Calculated properties

DFT-HSE06 predicts that 3C-AlN (+3% shear strain between [110] and [001]) (remark: doubtful) has an electron effective mass of 0.36 m_e.
Stillinger-Weber (force field) predicts that Cd5HgSe4Te2 [P3m1] (remark: without LO-TO splitting) has a highest zone-center phonon of 247 cm-1.
DFT-HSE06 predicts that Ba2CaMgCd2N2As2 [Cm, no. 8] has a calculated smallest direct gap of 0.719 eV.
DFT-PBEsol gives TaNb3W2Mo6 [Immm, no. 71] (at 12 GPa) a volume of 15.4 Å³/atom.
HSE06+D3(BJ) predicts that C16H8Te3 [P2_12_12_1, no. 19] has a calculated smallest direct gap of 2.785 eV.
HSE06+BSE predicts that Pb3SeO6 [R-3] has a refractive index at 589 nm with excitons of 2.680.
DFT (LDA) gives Hf2MnAu9 [P4/mmm, no. 123] (remark: doubtful: it includes the strain energy of another functional's geometry) a formation energy of -0.13 eV/atom.
DFT-PBEsol predicts that Ag2CuPTe4 [I-4] has a calculated band gap of 0.00 eV.
HSE06+D3(BJ) gives C3H3IN2O3 [P2_1/m, no. 11] (at 3 GPa) a calculated band gap of 3.47 eV.
Measurements on unstrained WSe2 (2H, P63/mmc) find a band gap of 1.2 eV. DFT-HSE06 gives 2H-WSe2 (+1.12% shear strain between [11-20] and [1-100]) a calculated band gap of 1.52 eV.
DFT-PBEsol gives Nb3Si2 [P4/mbm, no. 127] (at 10 GPa) a volume of 14.9 Å³/atom.
MGGAC predicts that YbI2 [Pnma, no. 62] has an electron effective mass of 0.51 m_e.
HSE12s gives Nb2VMo [P4/mmm, no. 123] a calculated band gap of 0.00 eV.
DFT-PBEsol gives SrAuAg [C2/m] a density of states within about 0.2 eV of the Fermi level of 0.325 states/eV per atom.
DFT-r2SCAN gives Hf3Pb [Pm-3m, no. 221] a calculated band gap of 0.00 eV.
EAM (force field) predicts that Co3PtCu4 [P2/m] has a lowest optical phonon at the zone centre (negative if imaginary) of 82.80 cm⁻¹.
rev-vdW-DF2 gives AgAuS [C2/c] a volume of 22.5 Å³/atom.
optB88-vdW gives Ni2SiGe [Fm-3m] (at 12 GPa) a volume of 11.7 Å³/atom.
DFT-PBEsol predicts that Ca2WSeO8 [P2/c, no. 13] (+1.5% uniaxial strain along [100]) has a calculated smallest direct gap of 3.498 eV.
vdW-DF-cx gives BaZn2O3 [Immm, no. 71] (on the lattice of SrZn2O3) a calculated band gap of 1.76 eV.
HSE06+D3(BJ) predicts that OCl2 [I4_1/amd, no. 141] (at 0.5 GPa) has a calculated smallest direct gap of 2.861 eV.
DFT-r2SCAN predicts that Ti4AlC2O [P-6m2, no. 187] has a volume of 11.9 Å³/atom.
DFT-r2SCAN gives MgZn7O8 [Cm, no. 8] (+1.6% biaxial strain in the (100) plane) a volume of 12.0 Å³/atom.
PET-OMAD-S+D3(BJ) (machine-learned potential) predicts that Cs2BaTe2 [Ibam] has a bulk modulus of 12 GPa.